Computed values

At the r²SCAN level, CaTiO3 in R-3 shows a V/N of 12 Å³/atom. In the lab, CaTiO3 (Pnma) shows a volume of 11.18 Å³/atom (298 K, diffraction).

At the GGA-PBEsol level, Y3Ga5O12 in Ia-3d shows a V/N of 12 Å³/atom. Experiment gives it a volume of 11.55 Å³/atom (diffraction).

According to r²SCAN, GeIn2MgN4 in Pmn2_1 has a V/N of 14 Å³/atom.

According to r²SCAN, TiNb3 in P4/mmm has a V/N of 18 Å³/atom.

According to r²SCAN+rVV10, stannite CuGaSe4Zn2 has a V/N of 22 Å³/atom.

At the r²SCAN level, L21 Co2GeSc shows a V/N of 13 Å³/atom.

According to r²SCAN+U, GaO6V2 in Cm has a V/N of 12 Å³/atom.

At the r²SCAN level, Mg3Pd4Sb in R-3m shows a V/N of 16 Å³/atom.